First-principles data

- Zn2Ba2Ge in C2/c, no. 15: PET-OMAD-S (machine-learned potential) (remark: doubtful: it relaxed to a cell whose proportions differ from the given one's by over 8%) volume 27 Å³/atom
- C5H5N3O in P-1, no. 2, under 4 GPa: rVV10 volume 8 Å³/atom; vs observed: C5H5N3O (P-1) at ambient pressure: volume = 9.55 Å³/atom (10 K, diffraction)
- RuCrMo2N4 in P-3m1, no. 164: DFT-PBEsol volume 9 Å³/atom
- Co3MoB2 in P6/mmm, no. 191: DFT-PBEsol volume 9 Å³/atom
- K4Mg4As2BiSb in I4mm, no. 107: r²SCAN+SOC volume 30 Å³/atom
- CsRbO2 in C2/c: DFT-HSE06 volume 25 Å³/atom
- ZnAs2 in Pna21: DFT-HSE06 volume 24 Å³/atom; vs observed: ZnAs2 (P21/c): volume = 23.29 Å³/atom (diffraction)
- In2Pb2O5 in Immm, no. 71: DFT-PBEsol volume 24 Å³/atom
- C10H8I2N2Pt in C2/c, no. 15: PET-OMat-S+D3(BJ) (machine-learned potential) (remark: doubtful: it relaxed to a cell whose proportions differ from the given one's by over 8%) volume 12 Å³/atom; vs observed: volume = 13.24 Å³/atom (295 K, diffraction)
- Ba4Zn6TlInSn8 in I-42m: DFT-HSE06 volume 27 Å³/atom
- Al2In8AsPSb8 in C222, no. 21: DFT-r2SCAN volume 32 Å³/atom
- AgZnGaSe3 in Cm, +1.5% uniaxial strain along [010]: DFT-r2SCAN volume 24 Å³/atom
- ReCaF6 in R-3, no. 148, uniaxial strain ∥ [0001]: -1.6%: SevenNet-0 (machine-learned potential) (remark: doubtful) volume 19 Å³/atom
- RuPdNi2B2 in Fmm2, -0.8% biaxial strain in the (010) plane: DFT-PBEsol volume 10 Å³/atom
- Au2InBi2 in P21/m, +1.6% biaxial strain in the (100) plane: DFT-PBEsol volume 26 Å³/atom
- CoIr2W in Cmcm, no. 63: DFT-r2SCAN volume 14 Å³/atom
- Pb4SSe2Te in C2/m, no. 12, (001) in-plane biaxial strain of -1.5%: GFN1-xTB (tight binding) volume 26 Å³/atom
- AgSeO3 in C2/m: rev-vdW-DF2 volume 16 Å³/atom
- SnAu6Pd in I4/mmm, no. 139: DFT-r2SCAN volume 18 Å³/atom
- AuLi2Sb in F-43m, no. 216: SevenNet-l3i5 (machine-learned potential) volume 18 Å³/atom; vs observed: volume = 16.71 Å³/atom (diffraction)
- C10H8N2O2Se in P-1, no. 2: rVV10 volume 10 Å³/atom
- AlAg2MgBa in I-4m2, no. 119, uniaxial strain ∥ [110]: -0.5%: DFT-PBEsol volume 24 Å³/atom
- tetragonal RuTa: DFT-PBEsol volume 15 Å³/atom; vs observed: volume = 15.79 Å³/atom (diffraction)
- Hg2Cd2S2TeSe in P4/mmm: r²SCAN+D3(BJ) volume 23 Å³/atom